Q: What does DFT (r2SCAN) give for orthorhombic ZrMoSiGe (Pmmm, orthorhombic) (at 6 GPa)?
A: The first-shell Mo bond distance (max.) is 3.035 Å and the ΔV/V0 is -3.736 %.

Q: What does DFT (PBEsol) give for rhombohedral CoCuSi4 (R-3m, rhombohedral) (at 4 GPa)?
A: The DOS within ~0.2 eV of EF is 0.266 states/eV per atom.

Task: estimate the PET-OMat-S (machine-learned potential) result for tetragonal CuFePt3Ni3 (P-4m2, tetragonal).
Answer: bulk modulus B 188 GPa

Q: What does RPBE give for orthorhombic PdNiAg2 (Pmmm, orthorhombic) (+1.6% biaxial strain in the (010) plane, other dimensions held)?
A: The magnetization M is 0.1 Bohr magnetons per atom.

Task: estimate the SevenNet-l3i5 (machine-learned potential) result for cubic Zn3Sb2 (Pn-3m, cubic).
Answer: volume 25 Å^3/atom

Q: What does HSEsol give for GeBi2Te4 (R3m) (+3% biaxial strain in the (0001) plane) (remark: doubtful: the step to a band edge, which was taken from another method's bands, may not hold here)?
A: The calculated bandgap is 0.2 eV.
Experimentally, unstrained GeBi2Te4 (R-3m) has a band gap of 0.2 eV (0 K).

Q: What does DFT (PBEsol) give for cubic LiRuPb2 (Fm-3m, cubic)?
A: The volume is 19 Å^3/atom.

Task: estimate the DFT (PBE) result for Cs3ZnCl5 (I4/mcm) (+1.5% uniaxial strain along [100], other dimensions held) (remark: doubtful).
Answer: harmonic average of the effective mass of holes over crystal directions 2.401 m₀

Q: What does WC give for hexagonal TaN (P63/mmc, hexagonal) (remark: doubtful)?
A: The mean magnitude of the group velocity on the Fermi surface is 4.949 10⁵ m/s.

Q: What does GFN1-xTB (tight binding) give for monoclinic TiSnPt2S8 (C2/m, monoclinic) (+3.6% biaxial strain in the (001) plane) (remark: doubtful: it relaxed to a cell whose proportions differ from the given one's by over 8%)?
A: The harmonic average of the effective mass of holes over crystal directions is 0.879 m₀, the ΔE vs. the undeformed cell is 10.09 meV/atom and the mean in-plane normal stress in the tension-positive convention is 2.302 GPa.

Task: estimate the DFT (PBEsol) result for L12 FeNi3 (Pm-3m, cubic) (+0.5% uniaxial strain along [001]).
Answer: density of states at the Fermi energy 0.764 states/eV per atom, degree of spin polarisation around EF -60.36 %, max. atomic spin moment ms 2.864 μB, ΔE vs. the undeformed cell 0.158 meV/atom and uniaxial tensile stress (negative in compression) 0.960 GPa
Experiment gives unstrained Fe0.25Ni0.75 (Pm-3m) an ordered moment of 3.1 μB (single crystal, for Fe, 300 K, atomically ordered, neutron scattering).

Q: What does revTPSS give for monoclinic Sb3B5As8 (Pm, monoclinic) (remark: doubtful: it includes the strain energy of another functional's geometry)?
A: The ΔHf is 0.2 eV/atom.

Q: What does PBE+D3 give for orthorhombic Ba2CaAs2 (Cmc21, orthorhombic) (+1.2% biaxial strain in the (001) plane)?
A: The harmonic average of the effective mass of holes over crystal directions is 0.480 m₀.

Q: What does LAK give for Ge?
A: The calculated bandgap is 0.2 eV.

Q: What does PBE+D3(BJ) give for orthorhombic AlB3Sb4 (Imm2, orthorhombic)?
A: The volume is 23 Å^3/atom.

Q: What does DFT (PBE) give for Na2PtO2 (Immm) (+1.2% biaxial strain in the (001) plane) (remark: without LO-TO splitting)?
A: The highest Γ-point phonon frequency is 526 cm⁻¹.

Task: estimate the DFT (r2SCAN) result for tetragonal ScGaAl2N4 (P4/mmm, tetragonal).
Answer: elastic constant C13 171.1 GPa, elastic constant C33 414.1 GPa, elastic constant C44 240.3 GPa, Poisson's ratio (Voigt–Reuss–Hill average) 0.199, polycrystalline P-wave velocity 9.880 km/s and polycrystalline shear wave velocity 6.055 km/s

Q: What does HSEsol give for tetragonal Cs2GeBrI5 (I4mm, tetragonal) (remark: doubtful: the step to a band edge, which was taken from another method's bands, may not hold here)?
A: The calculated bandgap is 0.0 eV.

Task: estimate the DFT (r2SCAN) result for cubic antiperovskite Ca3SnO (remark: doubtful: the gap is so narrow that the bands may be crossed or inverted).
Answer: calculated lowest direct bandgap 0.128 eV

Q: What does DFT (PBEsol) give for Ti2Ni2Cu2Al9 (P3m1)?
A: The volume is 15 Å^3/atom.

Q: What does optB88-vdW give for 2H-TaS2 (P63/mmc, hexagonal) (at 3 GPa) (remark: without LO-TO splitting)?
A: The highest Γ-point phonon frequency is 411 cm⁻¹.
In experiments on TaS2 (2H, P63/mmc) at ambient pressure, the highest zone-centre phonon is 404 cm⁻¹ (single crystal, 300 K, Raman spectroscopy).

Task: estimate the HSE06@PBE result for orthorhombic CaPbZr2O6 (Pmm2, orthorhombic).
Answer: calculated lowest direct bandgap 4.680 eV

Task: estimate the MACE-MPA-0 (machine-learned potential) result for Pt3NiCu8 (Pmmm).
Answer: volume 13 Å^3/atom

Task: estimate the rev-vdW-DF2 result for h-BN (P63/mmc, hexagonal) (-0.8% uniaxial strain along [11-20]).
Answer: mean transverse normal strain 0.068 %

Q: What does revPBE give for HfTaO4 (Cmmm)?
A: The DOS within ~0.2 eV of EF is 0.431 states/eV per atom.

Task: estimate the DFT (PBE) result for orthorhombic CdHgZnSe3 (Imm2, orthorhombic) (-1.5% uniaxial strain along [100]).
Answer: volume 28 Å^3/atom

Task: estimate the hybrid DFT (HSE06) result for cubic AlN (F-43m, cubic) (-1.6% biaxial strain in the (001) plane).
Answer: calculated lowest direct bandgap 5.590 eV
In the lab, AlN (F-43m) shows a smallest direct gap of 5.93 eV (film, spectroscopic ellipsometry).

Q: What does DFT (PBEsol) give for nickeline (NiAs) (P63/mmc) (-1% biaxial strain in the (0001) plane)?
A: The out-of-plane strain ε⊥ for the (0001) orientation is 0.985 %.

Task: estimate the DFT (LDA) result for orthorhombic BaSrHf2O6 (Amm2, orthorhombic) (+1% biaxial strain in the (001) plane).
Answer: lattice parameter along the a axis 8.261 Å, unit-cell edge length b 5.842 Å, unit-cell parameter c 5.744 Å, theoretical density 8.122 g cm⁻³, average distance from each atom to its closest neighbor 2.214 Å and smallest first-neighbour distance of strontium 2.865 Å

Task: estimate the DFT (PBE) result for hexagonal TiAl (P-6m2, hexagonal) (+1.6% biaxial strain in the (11-20) plane).
Answer: lattice parameter along the a axis 2.901 Å, unit-cell parameter c 4.719 Å, theoretical density 3.680 g cm⁻³, average distance from each atom to its closest neighbor 2.824 Å, smallest first-neighbour distance of titanium 2.824 Å and first-shell Ti bond distance (max.) 2.901 Å
When unstrained TiAl (P4/mmm) is measured, the density is 3.91 g/cm³.

Q: What does PW91 give for an isolated sheet of HfZrTe2Se2 (+1.6% biaxial strain in its plane)?
A: The work function Φ is 4.9 eV.

Q: What does PBE+U give for monoclinic NaMgMnF6 (C2/c, monoclinic)?
A: The max. atomic spin moment ms is 3.820 μB.